Al1 B2 N3 (P6$_{3}$/mcm) by r2SCAN+rVV10 → computed minimum direct band gap 3.518 eV
La$_{5}$YO$_{9}$ (lanthanum yttrium oxide) (P3m1), (0001) plane strained biaxially by -1.2% by MACE-MPA-0+D3(BJ) (machine-learned potential) → cell volume per atom 15.6 Å³/atom
MgSnN2 (P3m1) by PBEsol+D3 → computed band gap 0.00 eV; vs experiment: MgSnN2 (alloy, Fm-3m): band gap = 2.3 eV
ZnCdSn$_{2}$O$_{6}$ (zinc cadmium tin oxide) (R3) by PBE → direction-averaged hole mass m$_{h}$ (harmonic mean) 2.628 m_0
As1 F1 Pb1 Sn1 (Amm2) by LDA (remark: doubtful; without LO-TO splitting) → ω$_{max}$(Γ) 187 cm⁻¹
LiAuO (I4/mmm) by PBE → elastic stiffness c13 46.32 GPa, elastic stiffness c33 80.64 GPa, elastic stiffness c44 16.96 GPa, VRH Poisson's ratio 0.346, polycrystalline longitudinal elastic wave velocity v$_{l}$ 3.357 km/s, transverse sound velocity v$_{t}$ of the polycrystalline aggregate 1.630 km/s
TeCrO6 (Amm2) by SCAN (remark: doubtful: it includes the strain energy of another functional's geometry) → heat of formation -1.17 eV atom⁻¹
Hf1 S1 Te1, sheet, biaxially strained in plane by +1% by PBE → lowest Γ-point phonon frequency excluding acoustic modes (imaginary reported as negative) 84.59 cm⁻¹
Y2STe2 (P-6m2) by PBE → bulk modulus B$_{0}$ 47 GPa
Ga1 In1 P1 Sb1 (Pm) by PET-OMAD-S (machine-learned potential) → E − E(Pmm2 ordering) 9.307 meV/atom
α-germanium monoselenide (Pnma), uniaxial strain ∥ [001]: -1.5% by r2SCAN+rVV10 → mean transverse strain ε$_{trans}$ 0.412 %
filled skutterudite LaFe$_{4}$As$_{12}$ by PBE → heat of formation -0.41 eV atom⁻¹